Calculated properties

Calculations on anticotunnite Li2O (+1% uniaxial strain parallel to [010]) with r2SCAN (remark: without LO-TO splitting) yield a highest zone-center phonon frequency of 682 cm⁻¹. In the lab, unstrained Li2O (antifluorite, Fm-3m) shows a highest zone-centre phonon of 520 cm⁻¹ (powder, Raman spectroscopy).
Calculations on In3P2As (No. 164) (ε = +1% along [0001], all other strain components zero) with MS-B86bl yield a density of states within about 0.2 eV of the Fermi level of 0.460 states/eV per atom.
With AFQMC, we obtain for KGaSbH (No. 160) a cohesive energy of 2.636 eV/atom.
With BEEF-vdW, we obtain for In3AlPNSb2 (No. 6) a formation energy of -0.1 eV per atom.
With PBEsol, we obtain for NaBaAlH6 (No. 216) a formation energy of -0.4 eV per atom.
With PBEsol, we obtain for ordered Ga0.5Al0.5N (No. 166) a lowest optical phonon at the zone centre (negative if imaginary) of 134.3 cm⁻¹, a mean lattice thermal conductivity at 300 K of 11.87 W/(m K), a lattice thermal conductivity across the c axis at 300 K of 13.55 W/(m K), a lattice thermal conductivity along the c axis at 300 K of 8.502 W/(m K) and a mean lattice thermal conductivity at 300 K with a single isotope of each element of 11.93 W/(m K).
Calculations on Y4BiAsO4 (No. 65) with MACE-MPA-0 (machine-learned potential) yield an elastic Debye temperature of 280.5 K.
With PBEsol, we obtain for InGaAlBAs4 (No. 82) a hole mass (harmonic mean over directions) of 0.136 m_e, a shear modulus (Hill average) of 45.08 GPa, a Young's modulus (Hill average) of 113.4 GPa, an elastic constant C11 of 122.3 GPa and an elastic constant C12 of 56.19 GPa.
With PBEsol, we obtain for ordered Mg0.25Cd0.5Zn0.25Se (No. 160) a hole mass (harmonic mean over directions) of 0.244 m_e, a shear modulus (Hill average) of 17.10 GPa, a Young's modulus (Hill average) of 46.30 GPa, an elastic constant C11 of 79.63 GPa and an elastic constant C12 of 40.50 GPa.
Calculations on Ga2Al2PBi3 (No. 38) with PBEsol yield a lowest optical phonon at the zone centre (negative if imaginary) of 23.79 cm⁻¹.
With HSE06, we obtain for PdAgN2 (No. 194) a density of states within about 0.2 eV of the Fermi level of 0.674 states/eV per atom, an elastic constant C11 of 151.1 GPa, an elastic constant C12 of 202.2 GPa, an elastic constant C13 of 117.9 GPa, an elastic constant C33 of 361.1 GPa and an elastic constant C44 of 30.18 GPa.
With PBEsol, we obtain for ordered LaAlSe1.5S0.5 (No. 6) an elastic Debye temperature of 317.6 K.
With LDA, we obtain for V6GaSb (No. 200) a calculated band gap of 0.0 eV.
With rev-vdW-DF2, we obtain for ordered In0.25Al0.75As0.25Sb0.75 (No. 38) a transverse speed of sound in a polycrystal of 2.507 km/s and an elastic Debye temperature of 267.4 K.
With HSE06, we obtain for BaZrSi2O7 (C2) (on the lattice of SrZrSi2O7) a calculated smallest direct gap of 6.577 eV.
Calculations on Cr4IrRh3 (No. 139) with r2SCAN yield a calculated band gap of 0.0 eV.
With SevenNet-0 (machine-learned potential), we obtain for CdAl4P4Te (No. 160) (+1% uniaxial strain parallel to [11-20]) (remark: without LO-TO splitting) a highest zone-center phonon frequency of 411 cm⁻¹.
Calculations on ordered Ti0.75Hf0.25Al2 (No. 156) with PBEsol (remark: doubtful) yield a resistivity at 300 K of 38 μΩ cm.
With PET-OMAD-S (machine-learned potential), we obtain for ZrGe (No. 63) ((001) plane strained biaxially by +3%, remaining dimensions unchanged) a lowest optical phonon at the zone centre (negative if imaginary) of 90.28 cm⁻¹.
Calculations on ordered Cd0.2Hg0.4Zn0.4Se (No. 119) (under biaxial strain of -1% in the (001) plane) with HSE06 yield a calculated smallest direct gap of 0.941 eV.
With HSE06, we obtain for BaLa2Cd (No. 99) (remark: without LO-TO splitting) a highest zone-center phonon frequency of 100 cm⁻¹.
With r2SCAN, we obtain for SnGe5Si2 (Cmm2) (+4.5% biaxial strain in the (001) plane, other dimensions held) a lowest optical phonon at the zone centre (negative if imaginary) of 79.86 cm⁻¹.
With LDA, we obtain for Ga2AlBP4 (No. 38) a volume of 18 Å³ per atom.
Calculations on ordered In0.5Al0.5Sn (No. 123) with PET-MAD-S 1.6 (machine-learned potential) yield a lowest optical phonon at the zone centre (negative if imaginary) of 15.53 cm⁻¹.